First-principles data

Q: What does r2SCAN meta-GGA give for CaSnP2 (I-42d)?
A: The volume is 26.9 Å3/atom.

In the lab, SiS2 (I-42d) at ambient pressure shows a volume of 21.34 Å³/atom (diffraction).
Q: What does HSE06+D3 give for HP1-silicon disulfide (under an applied pressure of 2 GPa)?
A: The volume is 21.4 Å3/atom.

Q: What does GGA-PBEsol give for AgCa2LiBr6 (R3) (ε_[1-100] = +3%, uniaxial)?
A: The volume is 27.9 Å3/atom.

Task: estimate the r2SCAN meta-GGA result for ordered Hg0.75Zn0.25Se0.5Te0.5 (Pmm2).
Answer: volume 30.6 Å3/atom

Task: estimate the rSCAN result for Mg2NiAg (P4/mmm).
Answer: volume 15.8 Å3/atom

Task: estimate the rVV10 result for HfZrSe2Te2 (P3m1).
Answer: volume 28.7 Å3/atom

Q: What does PET-MAD-S 1.6 (machine-learned potential) give for potassium polonide (I4/mmm)?
A: The volume is 48.0 Å3/atom.

As measured, ErKTe2 (R-3m) has a volume of 34.06 Å³/atom (diffraction).
Task: estimate the MACE-MPA-0 (machine-learned potential) result for ErKTe2 (R-3m).
Answer: volume 35.5 Å3/atom

Q: What does DFT-LDA give for RbTl3S2 (P-4m2) (under an applied pressure of 0.5 GPa)?
A: The volume is 30.5 Å3/atom.

Q: What does HSE06 hybrid DFT give for SrSF6 (C2/m)?
A: The volume is 17.6 Å3/atom.

Task: estimate the r²SCAN+SOC result for Cu4PtLa (F-43m).
Answer: volume 15.3 Å3/atom

Q: What does r²SCAN+D3(BJ) give for Pt2TaS3Se3 (Cm)?
A: The volume is 20.6 Å3/atom.

Task: estimate the HSE06+D3(BJ) result for Al2NP (R3m) (ε_biax = -2.4% in the (0001) plane) (remark: doubtful: the cell isn't fully relaxed).
Answer: volume 14.0 Å3/atom

Task: estimate the HSE06 hybrid DFT result for Hf3SiO8 (I-42m).
Answer: volume 10.5 Å3/atom

Q: What does HSE06 hybrid DFT give for Ta3Co4Rh (Cmmm)?
A: The volume is 13.2 Å3/atom.

Task: estimate the r2SCAN meta-GGA result for Ni2MgP2 (Fmmm).
Answer: volume 13.1 Å3/atom